First-principles data

Q: What does ωB97X give for Na₃AsSe₄ [I-43m, cubic] (in the Na₃PSe₄ lattice)?
A: The calculated Eg (direct) is 6.239 eV.

Task: estimate the HSE06 result for HgNa₂SiS₃Te [Cm, monoclinic] (in the Ag₂HgSiS₃Te lattice).
Answer: calculated Eg (direct) 2.080 eV

Q: What does PBEsol give for Ba2WO5 [Pnma] (+3% uniaxial strain along [001])?
A: The calculated Eg (direct) is 2.924 eV.
As measured, unstrained Ba2WO5 (Pnma) has a band gap of 3.9 eV (powder, UV-vis diffuse reflectance).

Q: What does DD-RSH-CAM give for Zn₄SnSe₅ [Imm2, orthorhombic]?
A: The calculated Eg (direct) is 1.880 eV.

Q: What does mBJ give for AuPO4 [I-4]?
A: The calculated Eg (direct) is 2.802 eV.

Task: estimate the HSE06 result for SnSiO₄ [I-4, tetragonal] (at 2.5 GPa).
Answer: calculated Eg (direct) 5.618 eV

Q: What does HSE06 give for Sr3SnO4 [Amm2]?
A: The calculated Eg (direct) is 2.966 eV.

Q: What does HSE06+D3(BJ) give for α-HgS (+1.5% strain applied along the [0001] axis)?
A: The calculated Eg (direct) is 2.322 eV.
Experimentally, unstrained HgS (P3121) has a band gap of 2.0 eV (red form).

Q: What does B3PW91 give for Hg₃Pb₃S₄Se₂ [P3m1, trigonal]?
A: The calculated Eg (direct) is 1.214 eV.

Task: estimate the GLLB-SC result for wurtzite GaN (+1% isotropic strain within the (10-10) plane).
Answer: calculated Eg (direct) 2.935 eV
As measured, unstrained GaN (wurtzite, P63mc) has a band gap of 3.4 eV (optical).

Q: What does optB88-vdW give for Sr₄SbPBr₂ [I-4m2, tetragonal] (at 2 GPa)?
A: The calculated Eg (direct) is 1.366 eV.

Task: estimate the HSE06 result for AlGa₂NP₂ [Imm2, orthorhombic].
Answer: calculated Eg (direct) 1.196 eV

Task: estimate the HSE06+D3 result for B₂Cl₃I₃ [Pm, monoclinic] (at 1.5 GPa).
Answer: calculated Eg (direct) 4.011 eV

Task: estimate the HSE06 result for cubic FeS₂ (at 10 GPa).
Answer: calculated Eg (direct) 2.135 eV

Q: What does revPBE0 give for PbZrBa₂O₆ [I4/m, tetragonal]?
A: The calculated Eg (direct) is 4.495 eV.

Q: What does r2SCAN0 give for CaO2 [Cmcm]?
A: The calculated Eg (direct) is 6.186 eV.

Q: What does HSE06 give for Ba3SrTa2O9 [P-3m1]?
A: The calculated Eg (direct) is 5.028 eV.

Q: What does LDA give for ZrBa₂S₂Se₂ [I4/mmm, tetragonal]?
A: The calculated Eg (direct) is 0.344 eV.

Q: What does HSE06+D3(BJ) give for Hf₂GeS₄Se₂ [Cm, monoclinic] (-1% strain applied along the [010] axis)?
A: The calculated Eg (direct) is 1.166 eV, the strain energy is 0.957 meV atom⁻¹ and the uniaxial stress (tension positive) is -1.409 GPa.

Q: What does TASK give for AgScGeO4 [I-4] (on the lattice of AgAlGeO4)?
A: The calculated Eg (direct) is 3.655 eV.

Task: estimate the HSE06 result for Al₃Ga₂N₅ [R3m, rhombohedral].
Answer: calculated Eg (direct) 3.998 eV
When Al3Ga2N5 (alloy, P63mc) is measured, the band gap is 5.0 eV (film, 10 K, band-edge photoluminescence peak).

Q: What does HSE06 give for CdO [R3m] (+1% uniaxial strain along [0001])?
A: The calculated Eg (direct) is 1.059 eV, the strain energy is 0.379 meV atom⁻¹ and the uniaxial stress (tension positive) is 0.760 GPa.
Measurements on unstrained CdO (Fm-3m) find a smallest direct gap of 2.28 eV.

Q: What does MGGAC give for Ga₅PAs₄ [Imm2, orthorhombic] (in the In₅PAs₄ lattice)?
A: The calculated Eg (direct) is 0.432 eV.
In the lab, unstrained Ga5PAs4 (alloy, F-43m) shows a band gap of 1.62 eV (300 K).

Task: estimate the SCAN result for Tl₂Li₂STe₃ [C2, monoclinic] (+1% (001) biaxial strain, out-of-plane dimension fixed).
Answer: calculated Eg (direct) 0.844 eV